Calculations on the (100) surface of LiBiSe2 (P41212) with r2SCAN meta-GGA yield an ionization energy of 5.18 eV.
Calculations on rhombohedral CaTl$_{4}$O$_{3}$ (R$\bar{3}$m) (carriers: both) with HSE06 hybrid DFT yield a valence band complexity factor N$_{v}$*K* from HSE06 of 9.5, an assured p-type complexity factor at the HSE06 level of 9.5, a minimum vertical separation between the two highest valence bands near the VBM (HSE06) of 0.49 eV and a HSE06 mean effective mass m* of the heavier charge carrier of 0.62 m_e.
Calculations on CsRbZrTe3 (P21/c) with r2SCAN meta-GGA yield a cell volume per atom of 40.7 Å^3/atom.
Calculations on tetragonal ReTa$_{2}$B$_{2}$ (P4/mbm) with r2SCAN meta-GGA yield a D$_{calc}$ of 15.89 g/cm³, an E$_{hull}$ (compound itself excluded from the hull) of -37 meV/atom, an atomization energy per atom of 7.94 eV per atom and a D(E$_{F}$) of 0.30 per eV per atom.
Calculations on orthorhombic Li$_{2}$GeSe$_{3}$ (Imm2) with HSE06 hybrid DFT yield a calculated band-gap energy of 1.53 eV.
Calculations on K3AlO3 (C2/m) with r2SCAN meta-GGA yield a ΔH$_{f}$ of -2.17 eV per atom.
With r²SCANh, of the electrons alone, at long wavelengths, we obtain for AlNb3O6 (P6322) a refractive index anisotropy (Δn) of 1.370 and an index of refraction (n) of 2.934.
With r2SCAN meta-GGA, we obtain for Al2O3 (Cmc21) a cell volume per atom of 13.1 Å^3/atom. When Al2O3 (R-3c) is measured, the volume is 8.48 Å³/atom (diffraction).